Computed values

## CsBa2AsCl2 in P-6m2
DFT-PBE results
conduction-band effective mass: 0.33 m_e

## SnPtS$_2$Se$_2$, free-standing 2D crystal, +2% uniaxial strain in its plane, at right angles to a shortest lattice vector, other dimensions held
DFT-r2SCAN results
mean nearest-neighbour distance: 2.485 Å
geometric thickness (center to center of the outermost atoms): 2.862 Å
d$_{min}$(Se–first shell): 2.505 Å
largest Se–ligand distance in the first coordination shell: 2.707 Å

## Hf$_2$SiGe in C2/m, on the lattice of Ti2SiGe
optB88-vdW results
density of electronic states g(E) within roughly 0.2 eV on either side of the Fermi level: 0.293 states/eV per atom
mean Fermi velocity ⟨v$_F$⟩: 6.005 10⁵ m/s

## TiTa7 in P2/m
DFT-PBE results
density of electronic states g(E) within roughly 0.2 eV on either side of the Fermi level: 1.495 states/eV per atom

## HgMg$_2$S$_2$Se in P3m1
DFT (LDA) results
mean atomic volume: 24.3 A^3/atom

## Pb$_2$Si$_4$CGe$_5$ in P3m1
DFT-PBE results
density of electronic states g(E) within roughly 0.4 eV on either side of the Fermi level: 0.371 states/eV per atom

## ζ′-Ag$_2$Ga
DFT-PBEsol results
formation enthalpy: -0.09 eV per atom

## Cd$_4$HgTe$_5$ in Imm2
DFT (LDA) results
mean atomic volume: 32.6 A^3/atom

## LaAg$_2$ in Imma
SevenNet-l3i5 (machine-learned potential) results
mean atomic volume: 25.2 A^3/atom

## Ge$_2$ZrNbO$_6$ in P4/mmm
DFT-r2SCAN results
density of electronic states g(E) within roughly 0.2 eV on either side of the Fermi level: 0.358 states/eV per atom

## fluorite-type CoSi$_2$ in Fm$\bar{3}$m, +2% biaxial strain in the (001) plane
GFN1-xTB (tight binding) results
remark: without LO-TO splitting
highest phonon wavenumber at q = 0 (without LO–TO splitting): 338 cm-1

## NaBiTi2O6 in P4mm, +1.5% biaxial strain in the (001) plane
DFT-HSE06 results
calculated E$_g$ (direct): 3.956 eV
lab value: unstrained Bi0.5Na0.5TiO3 (rhombohedral perovskite, R3c): band gap = 3.3 eV

## Ga$_4$HfO$_8$ in C2/m, on the lattice of Ga4GeO8
DFT-PBEsol results
conduction-band effective mass: 0.34 m_e

## Co$_2$PdPtCu$_4$ in P4mm
DFT-PBEsol results
density of electronic states g(E) within roughly 0.2 eV on either side of the Fermi level: 0.759 states/eV per atom
spin polarization around the Fermi energy: -50.58 %
highest spin moment of any atom: 1.821 Bohr magnetons

## SnO$_2$ in P3$_2$21
DFT-PBE results
mean atomic volume: 18.3 A^3/atom
lab value: SnO2 (P42/mnm): volume = 11.92 Å³/atom (diffraction)

## LaYTi$_2$O$_6$ in Fm$\bar{3}$m
DFT-PBEsol results
crystal density: 5.984 g/cm^3
mean nearest-neighbour distance: 2.098 Å
a-axis length: 7.751 Å
Ti-site bond length averaged over the 6 nearest neighbours: 1.938 Å

## In2SeS, sheet
DFT-PBE results
remark: doubtful
EA: 4.52 eV

## MgZnSe$_2$ in P3m1
DFT (LDA) results
remark: doubtful: it includes the strain energy of another functional's geometry
formation enthalpy: -0.90 eV per atom

## ZnIn$_2$S$_4$ in Fd$\bar{3}$m, -1.6% uniaxial strain along [111]
DFT (LDA) results
a-axis length: 10.47 Å
crystal density: 4.900 g/cm^3
mean nearest-neighbour distance: 2.400 Å
d$_{min}$(S–first shell): 2.317 Å
largest S–ligand distance in the first coordination shell: 2.583 Å
mean lateral strain ε$_{lat}$: 0.448 %
lab value: ZnIn2S4 (spinel, Fd-3m): a = 10.59 Å (prepared at 40 kbar and 670 K, quenched), density = 4.74 g/cm³ (prepared at 40 kbar and 670 K, quenched)

## SrCu$_2$As$_2$ in P$\bar{3}$m1
DFT-r2SCAN results
a-axis length: 4.055 Å
c: 7.242 Å
crystal density: 5.870 g/cm^3
mean nearest-neighbour distance: 2.536 Å

## Fe$_3$Co$_2$Pd in P4/mmm
DFT (LDA) results
net spin moment: 2.00 μB/atom

## YIn$_3$N$_4$ in Cmmm
DFT-PBE results
formation enthalpy: -0.20 eV per atom

## FeNiHf2O6 in R3, +3% biaxial strain in the (0001) plane
DFT-PBEsol results
remark: doubtful
E$_{strain}$: 21.21 meV/atom

## B20 CoSi in P213, +2% uniaxial strain along [001]
DFT-PBEsol results
E$_{strain}$: 3.809 meV/atom
σ (uniaxial, tension positive): 5.737 GPa

## La$_2$ZrTiO$_7$ in Cmc2$_1$
MACE-MPA-0 (machine-learned potential) results
Voigt–Reuss–Hill shear modulus: 44.34 GPa
VRH-averaged elastic modulus E: 117.9 GPa
ν$_{VRH}$: 0.330
longitudinal acoustic velocity (polycrystalline average): 5.554 km s⁻¹
polycrystalline shear wave velocity: 2.799 km s⁻¹
Θ$_D$ (elastic): 386.7 K

## rhombohedral LaOF in R$\bar{3}$m
DFT-PBE results
mean atomic volume: 16.4 A^3/atom
lab value: volume = 15.96 Å³/atom (diffraction)

## Ba$_2$PSbS$_6$ in Fm$\bar{3}$m
DFT (LDA) results
crystal density: 4.608 g/cm^3
mean nearest-neighbour distance: 2.528 Å
a-axis length: 9.631 Å
P-site bond length averaged over the 6 nearest neighbours: 2.275 Å

## Cs$_2$AlGaS$_4$ in C2
DFT-r2SCAN results
a-axis length: 7.521 Å
cell length b: 12.37 Å
c: 5.839 Å
crystal density: 3.248 g/cm^3
mean nearest-neighbour distance: 2.619 Å
β angle of the conventional unit cell: 112.5 deg

## LiNbO$_3$ in Pm$\bar{3}$m
DFT-r2SCAN results
remark: doubtful: it includes the strain energy of another functional's geometry
formation enthalpy: -2.51 eV per atom
lab value: LiNbO3 (hexagonal, R3c): formation enthalpy = -1365.2 kJ/mol (298 K)

## Ni$_2$SeTe, free-standing 2D crystal, +1.2% uniaxial strain along a shortest lattice vector
PET-OMAD-S (machine-learned potential) results
E$_{strain}$: 0.159 meV/atom
uniaxial stress as force per unit width (positive for tension): 0.222 N/m

## alpha-GeSe, -0.75% uniaxial strain along [001]
r2SCAN+rVV10 results
remark: doubtful
hole conductivity effective mass (directional harmonic mean): 1.202 m_e

## Zr$_2$MoN$_3$ in Immm
MACE-MPA-0 (machine-learned potential) results
formation enthalpy: -1.25 eV per atom